Calculated properties

crystal & space group & case & method & remark & V/N [Å³/atom] & observed \\
\hline
tetragonal aluminium arsenide & No. 136 & - & PET-MAD-S 1.6 (machine-learned potential) & - & 24.0 & AlAs (F-43m): volume = 22.67 Å³/atom (diffraction) \\
rhombohedral Zn$_{3}$Cd$_{2}$S$_{2}$Te$_{3}$ & No. 160 & - & Stillinger-Weber (force field) & - & 26.7 & - \\
rhombohedral W$_{4}$Ta & No. 166 & - & PBEsol & - & 16.0 & - \\
trigonal TiCrSi$_{3}$C$_{5}$ & No. 156 & (0001) in-plane biaxial strain of +1% & PBEsol & - & 11.1 & - \\
tetragonal HfTiSb & No. 107 & - & vdW-DF3-opt2 & - & 19.7 & - \\
TiCu2Ga & Fm-3m & - & HSE06 & - & 13.4 & - \\
ordered Ba₀.₅Ca₀.₅O & Pmma & - & rigid-ion Morse (force field) & - & 17.6 & - \\
orthorhombic CBrN & No. 59 & - & rVV10 & - & 21.4 & - \\
cubic Ga$_{3}$Ca & No. 221 & - & HSE06 & - & 20.3 & - \\
Pb4CdTe5 & R-3m & - & LDA & - & 30.9 & - \\
monoclinic HgLi$_{2}$GeS$_{2}$Se$_{2}$ & No. 5 & - & r2SCAN & - & 22.9 & - \\
Mg2Cd3Se5 & R3m & - & PET-OMAD-S (machine-learned potential) & - & 27.3 & - \\
tetragonal CuLiAuPSe$_{4}$ & No. 82 & +1% [001] uniaxial strain & PET-MAD-S 1.6 (machine-learned potential) & - & 22.3 & - \\
trigonal GaAl$_{2}$In$_{3}$Sb$_{6}$ & No. 157 & - & SevenNet-0 (machine-learned potential) & - & 33.3 & - \\
tetragonal SnAg & No. 129 & - & MACE-MPA-0 (machine-learned potential) & - & 23.1 & - \\
rhombohedral V$_{2}$TaS$_{6}$ & No. 148 & - & r²SCAN+rVV10 & doubtful & 18.7 & - \\
tetragonal Cr$_{2}$Ba$_{2}$OSe$_{2}$F$_{2}$ & No. 139 & - & r2SCAN & not the ground state & 19.4 & - \\
layered perovskite Ta$_{2}$SrK$_{2}$O$_{7}$ & - & at 12 GPa & r²SCAN+SOC & - & 13.2 & Ta2SrK2O7 (I4/mmm) at ambient pressure: volume = 14.42 Å³/atom (diffraction) \\
rock-salt BaTe & Fm-3m & -1.5% biaxial strain in the (110) plane & PET-OMat-S (machine-learned potential) & - & 43.7 & unstrained BaTe (Fm-3m): volume = 42.62 Å³/atom (diffraction) \\
tetragonal SnMg$_{4}$Sb & No. 123 & - & LDA & - & 25.0 & - \\
trigonal PbAlO$_{3}$ & No. 162 & - & PBEsol & - & 15.0 & - \\
AlGa3TiO8 & Cm & - & r2SCAN & - & 10.9 & - \\
cubic TiMg$_{6}$O$_{8}$ & No. 225 & - & r2SCAN & - & 10.0 & - \\
tetragonal beryllium telluride & No. 136 & - & r²SCAN+D4 & - & 23.5 & - \\